Computed values

Formula & Space group & System & Functional & Volume per atom [Å^3/atom] & expt. \\
\hline
Ta₃W₂C₅ & C2/m & -1.5% (001) biaxial strain & PET-OMat-S (machine-learned potential) & 11 & - \\
ScAlN₂ & P3̄m1 & - & LDA & 10 & - \\
AuTe₂I & Pmma & -3% (001) biaxial strain & PBEsol & 29 & unstrained AuTe2I (Pmma): volume 30.24 Å³/atom (diffraction) \\
trigonal barium disilicide & P3̄m1 & - & r²SCAN & 26 & volume 25.20 Å³/atom (diffraction) \\
tetragonal BiOCl & P4/nmm & - & PBE+D3(BJ) & 19 & volume 18.52 Å³/atom (diffraction) \\
GeZn₂PSb & P4mm & under an applied pressure of 3 GPa & PBE & 21 & - \\
RuIrCo₂ & C2/m & +1.6% uniaxial deformation along [010] & PBE & 13 & - \\
ZrWMo₂N₄ & P2/m & under an applied pressure of 4.5 GPa & r²SCAN & 10 & - \\
dimolybdenum nitride & R3̄m & - & PET-OMAD-S (machine-learned potential) & 12 & Mo2N (I41/amd): volume 11.76 Å³/atom (diffraction) \\
TiWO₅ & Pmm2 & -1.6% uniaxial deformation along [010] & PBE & 13 & - \\
δ′-dititanium nitride & - & -2% (100) biaxial strain & PBEsol & 12 & unstrained Ti2N (I41/amd): volume 12.58 Å³/atom (diffraction) \\
potassium tetrachloroferrate(III) & P2₁/c & FM ordering & r²SCAN & 29 & KFeCl4 (P21): volume 29.37 Å³/atom (293 K, diffraction) \\